DFT results

* KNaSe (P4/nmm): PBEsol theoretical smallest direct gap 2.047 eV
* bismuth niobate (BiNbO₄) (Cmc2₁), +2% [010] uniaxial strain, lateral dimensions fixed: HSE06 theoretical smallest direct gap 3.925 eV [measured: unstrained BiNbO4 (P-1): band gap = 3.36 eV (powder, diffuse reflectance)]
* InGa₂Al₃N₆ (P3m1), -2.25% (0001) biaxial strain, out-of-plane dimension fixed: LDA theoretical smallest direct gap 1.173 eV
* indium monosulfide (InS) (Pnnm), shear strain of +1.5% between the [010] and [001] directions: HSE06 theoretical smallest direct gap 2.546 eV [measured: unstrained InS (Pnnm): smallest direct gap = 2.44 eV (single crystal, 300 K, optical measurements)]
* ordered GaSe₀.₅S₀.₅ (P3̄m1): GW (G0W0 from PBE) theoretical smallest direct gap 2.370 eV
* InAlS2 (I-42d): HSE06 theoretical smallest direct gap 2.566 eV, hole mass (harmonic mean over directions) 0.565 m_e
* caesium hexafluorobromate (CsBrF₆) (R3̄m): PBE0 theoretical smallest direct gap 6.007 eV
* Ba₃As₂S₈ (P3̄m1): HSE06 theoretical smallest direct gap 2.314 eV, hole mass (harmonic mean over directions) 0.757 m_e, median energy of the optical transitions 7.337 eV
* ordered Ga₀.₈₇₅Al₀.₁₂₅Se₀.₆₂₅S₀.₃₇₅ (P3m1), at 2 GPa: HSE06+D3 theoretical smallest direct gap 2.251 eV
* LiNbTe₂ (P6₃/mmc): mTASK theoretical smallest direct gap 1.217 eV
* Ba₅N₂SeS (Cm), using the Sr₅N₂SeS cell parameters: RS-DDH theoretical smallest direct gap 1.652 eV
* La3SO3 (R-3): PBEsol theoretical smallest direct gap 0.358 eV
* sulfuric anhydride (SO₃) (P2₁/c): DD-RSH-CAM theoretical smallest direct gap 10.79 eV
* Li₂CuTaS₄ (Pc): LC-ωPBE theoretical smallest direct gap 7.757 eV
* CsAlCl₂Br₂ (R3m): PBEsol theoretical smallest direct gap 1.873 eV
* ordered CsLaTe₀.₅Se₁.₅ (P3m1), ε_biax = +3% in the (112̄0) plane: GW (G0W0 from HSE06) theoretical smallest direct gap 3.253 eV
* wurtzite boron phosphide, shear strain of +2.25% between the [11̄00] and [112̄0] directions: PBEsol theoretical smallest direct gap 2.421 eV [measured: BP (F-43m): smallest direct gap = 4.25 eV (film, photo- and electroreflectance)]
* ZrS₂Br₂ (C2/m): rev-vdW-DF2 theoretical smallest direct gap 1.398 eV
* CF₅NS₂ (P1̄), ε_biax = +1% in the (100) plane: LDA theoretical smallest direct gap 3.360 eV
* Ca₃GeO₅ (I4/mcm): HSE06 theoretical smallest direct gap 4.580 eV
* Al4SiO4 (Cmc21): HSE06 theoretical smallest direct gap 3.844 eV, median energy of the optical transitions 6.941 eV
* C10H14MgN4O8 (P-1), +1.5% biaxial strain in the (001) plane, other dimensions held: CAM-B3LYP theoretical smallest direct gap 8.107 eV
* ordered Rb₀.₅Na₀.₅PbSb₀.₂₅As₀.₇₅ (Cm), ε_biax = +1% in the (001) plane: HSE06 theoretical smallest direct gap 0.924 eV, hole mass (harmonic mean over directions) 0.387 m_e, energy relative to the unstrained cell 0.895 meV/atom, mean in-plane stress, positive in tension 0.420 GPa
* CS2 (Cmce), at 2 GPa: rVV10 theoretical smallest direct gap 2.280 eV
* C₄Cl₄S₃ (P1̄): HLE17 theoretical smallest direct gap 2.313 eV
* BaZn₂As₂ (P3̄m1): revTPSS theoretical smallest direct gap 0.391 eV
* ordered Mg₀.₇₅Zn₀.₂₅O (Pmmm), ε_biax = +2% in the (100) plane: AM05 theoretical smallest direct gap 3.055 eV
* KHCl₂ (I4/mcm): r²SCAN+rVV10 theoretical smallest direct gap 6.351 eV
* K₂PdH₆ (Fm3̄m): HSE06 theoretical smallest direct gap 4.590 eV, shear modulus (Hill average) 9.14 GPa, Young's modulus (Hill average) 23.04 GPa, elastic constant C11 28.13 GPa, elastic constant C12 10.01 GPa, elastic constant C44 9.19 GPa
* Cd2HgC3N6 (C2/m): r2SCAN theoretical smallest direct gap 1.829 eV
* SrAg2Se2 (C2/c), on the lattice of SrAg2Te2: B1WC theoretical smallest direct gap 1.214 eV
* LaMoN₃ (Ama2), using the YMoN₃ cell parameters: rSCAN theoretical smallest direct gap 1.579 eV